cubic barium fluoride by hybrid DFT (HSE06) -> highest zone-center phonon frequency with LO-TO splitting 336 cm⁻¹, ωLO(Γ) 336 cm⁻¹ [experimental value: zone-centre LO phonon = 328 cm⁻¹]
rutile magnesium fluoride by rev-vdW-DF2 -> elastic stiffness c33 195 GPa, elastic stiffness c44 52.8 GPa, elastic stiffness c66 93.2 GPa [experimental value: C33 = 205.3 GPa (298 K, ultrasonic pulse superposition), C44 = 55.2 GPa (single crystal, 298 K, ultrasonic pulse), C66 = 97.8 GPa (single crystal, 298 K, ultrasonic pulse)]
cesium tin triiodide (CsSnI3) (space group Pnma, #62) by r2SCAN+D3 (remark: it relaxed far from the starting structure) -> E_f -1.06 eV/atom
clinopyroxene FeCaSi2O6 by r2SCAN+D4 -> spin magnetic moment μS on the iron atom 3.43 μB
Cd4As2I3 (space group Pa-3, #205) by B3LYP -> E_f -0.49 eV/atom
HgIn2Se4 (space group I-4) by DFT (PBEsol) -> E_f -0.44 eV/atom
WOCl4 (space group I4) by rev-vdW-DF2 -> average volume per atom 23.4 Å^3/atom [experimental value: volume = 23.94 Å³/atom (diffraction)]
In4P6S18 (space group P21/c, #14), at the r2SCAN+rVV10 geometry by TASK -> computed VBM–CBM gap 2.63 eV
γ-cuprous chloride, r2SCAN-optimized structure by AFQMC, under hydrostatic pressure (remark: in a supercell of 8 atoms, carried to the infinite crystal by the RPA) -> compression modulus 56 GPa [experimental value: bulk modulus = 38.1 GPa (powder, high-pressure neutron diffraction)]
rock-salt barium telluride (space group Fm-3m, #225) by HSE06, corrected for spin-orbit coupling -> computed VBM–CBM gap 2.04 eV
germanium (Ge) by HSE06+D3 -> static relative permittivity 14.8 [experimental value: static permittivity = 16 (roughly, at room temperature)]
lutetium manganite (LuMnO3) (space group P63cm, #185) by SCAN -> spin magnetic moment μS on the manganese atom 3.13 μB [experimental value: ordered moment = 3.7 μB (hexagonal YMnO3 type, for Mn, neutron diffraction)]
orthorhombic zinc germanium nitride (space group Pna21, #33) by hybrid DFT (HSE06) -> computed VBM–CBM gap 3.28 eV [experimental value: band gap = 3.2 eV]
Nb2Tl4S11 (space group P-1, #2) by rVV10 -> computed smallest direct gap 1.17 eV
wurtzite copper(I) hydride by DFT (r2SCAN) -> compression modulus 119 GPa [experimental value: bulk modulus = 72 GPa (wurtzite, powder, equation of state from earlier experiment)]
Pb5S2I6 (space group C2/m, #12) by B3LYP (remark: it relaxed far from the starting structure) -> E_f -0.74 eV/atom
α-lithium nitride, r2SCAN-optimized structure by LC-ωPBE -> computed smallest direct gap 6.93 eV
palladium(II) selenide (PdSe) (space group P42/mbc, #135) by revPBE -> average volume per atom 21.0 Å^3/atom [experimental value: volume = 19.50 Å³/atom (153 K, diffraction)]
1T-vanadium diselenide (space group P-3m1, #164) by PBE0 -> computed smallest direct gap 1.52 eV
wolframite-type magnesium molybdate by DFT (r2SCAN) -> average volume per atom 10.9 Å^3/atom [experimental value: MgMoO4 (C2/m): volume = 13.23 Å³/atom (293 K, diffraction)]
ε-tellurium tetraiodide by OFR2 -> E_f -0.11 eV/atom [experimental value: TeI4 (phase not stated): formation enthalpy = -35.9 kJ/mol, or -0.0744 eV/atom (298.15 K, heat of solution)]
InPS4 (space group I-4, #82), r2SCAN-optimized structure by evGW0 -> computed smallest direct gap 4.32 eV [experimental value: band gap = 3.44 eV]
phenakite (beryllium silicate) by rVV10 -> compression modulus 177 GPa [experimental value: bulk modulus = 201 GPa (high-pressure X-ray diffraction)]
AlNdGe (space group I41md, #109) by optB86b-vdW -> cell parameter a 4.240 angstrom, unit-cell edge length c 14.697 angstrom [experimental value: a = 4.226, c = 14.604 Å (tetragonal LaPtSi type, 20 K, neutron powder diffraction)]